Calculated properties

GFN1-xTB (tight binding) gives Si₃GeSn₂ (P3m1, no. 156) (ε_biax = -2.25% in the (0001) plane) a volume of 25.1 Å^3/atom.

r2SCAN gives AuAlSr₂ (Amm2, no. 38) a volume of 31.8 Å^3/atom.

AM05 predicts that MoTa₃N₂ (P3m1, no. 156) has a volume of 12.9 Å^3/atom.

PET-OMat-S (machine-learned potential) gives B4P3Sb (Amm2) (+1.5% uniaxial strain along [100]) a volume of 13.5 Å^3/atom.

optB88-vdW gives AlGaBa₂ (R3m, no. 160) a volume of 39.9 Å^3/atom.

PBEsol gives CuCaP (P6₃/mmc, no. 194) a volume of 17.9 Å^3/atom.

PBEsol gives La₄SeS₃F₄ (Fmm2, no. 42) a volume of 19.6 Å^3/atom.

r2SCAN predicts that SnPt₂Sr₂ (Immm, no. 71) has a volume of 25.1 Å^3/atom.

MACE-MPA-0 (machine-learned potential) gives Ba3Pd3Zn3CdSi2 (Cm) a volume of 25.3 Å^3/atom.

HSE06 predicts that Al₄TiHf (F4̄3m, no. 216) has a volume of 16.5 Å^3/atom.

LDA gives GaAlN₂ (R3m, no. 160) a volume of 10.7 Å^3/atom.

PBEsol gives YRh3Al2 (P6/mmm) a volume of 16.5 Å^3/atom.

MS1 predicts that La2SbO2 (I4/mmm) has a volume of 23.0 Å^3/atom.

r²SCAN0 predicts that SnMg₃O (Pm3̄m, no. 221) has a volume of 16.2 Å^3/atom.

r2SCAN gives PdRb₂H₄ (P4₂/mnm, no. 136) a volume of 21.1 Å^3/atom. When it is measured, the volume is 20.60 Å³/atom (diffraction).

PBEsol gives Al₂AsSb (P3m1, no. 156) (ε_biax = +0.5% in the (0001) plane) a volume of 26.1 Å^3/atom.